Simulation summary

At the r2SCAN level, KAsF6 (R-3) (+3% uniaxial strain along [0001], other dimensions held) shows a computed energy gap of 6.51 eV.
According to HSE06, LiSe (Immm) has a computed energy gap of 0.00 eV.
At the HSE06 level, ScAu2Sn (I4/mmm) shows a computed energy gap of 0.00 eV.
According to HSE06, Sr3PtO4 (I4/mmm) has a computed energy gap of 3.23 eV.
According to HISS+SOC, Ba4As (Pm-3m) has a computed energy gap of 0.00 eV.
According to SCAN, ScAlN2 (P-4m2) (under biaxial strain of +2% in the (001) plane) has a computed energy gap of 2.43 eV.
At the LDA level, niobium mononitride (P-62m) shows a computed energy gap of 0.00 eV. In experiments on NbN (Fm-3m), the band gap is 0 eV (a metal, no gap).
At the PBE0 level, NiSe6IBr (P1) shows a computed energy gap of 2.38 eV.